Computed values

* Hg1 Na2 Te1 (#225): GGA-PBEsol volume 26.5 Å³ per atom
* delta′-niobium(III) nitride, [1-100] axis strained uniaxially by -0.75%: LDA volume 10.5 Å³ per atom; vs lab value: unstrained NbN (P63/mmc): volume = 10.55 Å³/atom (diffraction)
* Mg2 O3 Zn1 (#139), [110] axis strained uniaxially by +2.4%: rigid-ion Morse (force field) volume 9.5 Å³ per atom
* wolframite-type scandium orthotantalate, +1.5% biaxial strain parallel to (010): GGA-PBEsol volume 11.7 Å³ per atom
* Pt2 S2 Te4 Zr1 (#156), under an applied pressure of 0.5 GPa: rVV10 volume 24.9 Å³ per atom
* Al1 C1 Nb1 Sc2 (#123): r²SCAN volume 17.1 Å³ per atom
* Mo1 Ta6 W3 (#38): HISS volume 16.9 Å³ per atom
* sodium ozonide (#4), under an applied pressure of 5 GPa: GGA-PBEsol (remark: doubtful: the cell's symmetry or starting geometry may have kept it from a lower structure) volume 11.4 Å³ per atom; vs lab value: NaO3 (Imm2) at ambient pressure: volume = 13.33 Å³/atom (diffraction)
* C1 Ga1 Ta2 (#166): TM volume 14.2 Å³ per atom
* Mo3 V1 (#225): MS0 volume 15.0 Å³ per atom
* Mg1 Rb1 Sb1 (#129): MS-B86bl volume 35.9 Å³ per atom
* As2 Ga1 In2 Sb1 (#119): PET-OMAD-S (machine-learned potential) volume 28.3 Å³ per atom